Computed values

BeHg₂S₃ (Imm2, no. 44) by HSE06 -> calculated smallest valence-to-conduction band gap at the same k-point 1.488 eV
Mg₂ScAl₃O₈ (R3̄m, no. 166) by r2SCAN -> E_f -3.35 eV/atom
zinc silicon nitride (ZnSiN₂) (I4̄2d, no. 122) by PBEsol -> frequency of the lowest Γ-point optical mode (negative values denote imaginary frequencies) 178.8 cm-1, orientationally averaged electronic relative permittivity ε_r,∞ 5.264, long-wavelength index of refraction (isotropic average) 2.294, birefringence (n_e − n_o) -0.033; vs lab value: ZnSiN2 (Pna21): refractive index 2.18 (film, at 676.4 nm, in the basal plane, TM guided mode, assumed to be n_y)
KAlS₂ (C2, no. 5) by WC (remark: doubtful) -> directionally averaged hole effective mass (harmonic mean) 2.268 mₑ
IrCoSi₂ (P2₁, no. 4) by HSE12 -> calculated E_g 0.00 eV
PtPdSi (F4̄3m, no. 216) by PET-OMAD-S (machine-learned potential) -> E_f -0.75 eV/atom
Y3InN (Pm-3m), +0.75% biaxial strain in the (001) plane by BEEF-vdW -> electronic DOS in a window of about ±0.2 eV centered on the Fermi energy 0.429 states/eV per atom, strain energy 1.466 meV atom⁻¹, average of the two in-plane principal stresses (tension taken as positive) 1.395 GPa
AgRhSe2 (R-3m) by r2SCAN -> ρ 7.873 g/cm3, mean distance to the closest neighbouring atom 2.610 Å, a 3.679 Å, cell length c 19.90 Å, mean distance d_avg of the 6 nearest atoms from the Ag site 2.899 Å
BaYAgSe₃ (Cmcm, no. 63) by PET-MAD-S 1.6+D3(BJ) (machine-learned potential) -> E_f -1.84 eV/atom
RbCdPBr₃Cl₃ (P1, no. 1) by rev-vdW-DF2 (remark: doubtful: it includes the strain energy of another functional's geometry) -> E_f -1.08 eV/atom
sodium peroxide (NaO) (P6̄m2, no. 187) by CAM-B3LYP -> calculated E_g 6.82 eV
rock-salt CaO (Fm-3m) by WC -> calculated E_g 3.48 eV; vs lab value: band gap 7.0 eV
TiGe (P6̄m2, no. 187) by HSE06 -> cell volume per atom 21.7 Å³ per atom
MgZnCd₅Te₇ (Cm, no. 8) by HSE06 -> cell volume per atom 34.1 Å³ per atom
Ca₆ZrSe₈ (Fm3̄m, no. 225) by r2SCAN -> calculated smallest valence-to-conduction band gap at the same k-point 2.044 eV
GeSn₂ (P3m1, no. 156), uniaxial strain ε = +3% along [0001] by PBEsol -> frequency of the lowest Γ-point optical mode (negative values denote imaginary frequencies) 24.75 cm-1
MgAlAsO (Pca2₁, no. 29) by MACE-MPA-0 (machine-learned potential) -> cell volume per atom 17.1 Å³ per atom
tau-MnAl (P4/mmm) by HSE03 (remark: doubtful; without LO-TO splitting) -> top zone-centre optical mode 271 cm-1
MgZnGe₂As₄ (I4̄, no. 82) by HSE12s -> calculated E_g 1.25 eV
SiSe (P-1) by rVV10 -> cell volume per atom 26.4 Å³ per atom
TaZrWMo (F4̄3m, no. 216) by TM -> electronic DOS in a window of about ±0.2 eV centered on the Fermi energy 1.170 states/eV per atom, avg. Fermi velocity v_F 5.359 10⁵ m/s
LaPt₃P (P4mm, no. 99) by LDA -> electronic DOS in a window of about ±0.2 eV centered on the Fermi energy 0.539 states/eV per atom
BaSr₃H₆Br₂ (Cm, no. 8) by r2SCAN -> orientationally averaged electronic relative permittivity ε_r,∞ 3.911, long-wavelength index of refraction (isotropic average) 1.978
Mg₃HgS₄ (P4̄3m, no. 215), -2.25% [001] uniaxial strain, lateral dimensions fixed by DD-r2SCANH -> calculated smallest valence-to-conduction band gap at the same k-point 3.589 eV
manganese(II) oxide (MnO) (Cmc2₁, no. 36) by r2SCAN0 -> calculated E_g 3.06 eV; vs lab value: MnO (Fm-3m): band gap 3.6 eV (298 K)
HfTaNi₄Si₄ (Cmmm, no. 65), 15 GPa by r2SCAN+rVV10 -> cell volume per atom 12.1 Å³ per atom
NiAlSb (F4̄3m, no. 216) by HSE06 -> electronic DOS in a window of about ±0.2 eV centered on the Fermi energy 0.221 states/eV per atom, avg. Fermi velocity v_F 7.645 10⁵ m/s, Hill-averaged shear modulus G_H 46.70 GPa, E_VRH 123.4 GPa, elastic modulus C11 168.9 GPa, elastic modulus C12 88.58 GPa
Li₂MgBrCl₃ (Amm2, no. 38) by r2SCAN (remark: doubtful) -> directionally averaged hole effective mass (harmonic mean) 0.957 mₑ
CaC2 (P42/mnm) by LDA -> calculated E_g 1.54 eV
Rb2PbSe2O8 (R-3m) by LDA (remark: without LO-TO splitting) -> top zone-centre optical mode 876 cm-1
HfRhP (F-43m) by DD-PBE0 -> calculated smallest valence-to-conduction band gap at the same k-point 1.227 eV
TaCuGe (P4/nmm) by r2SCAN -> calculated E_g 0.00 eV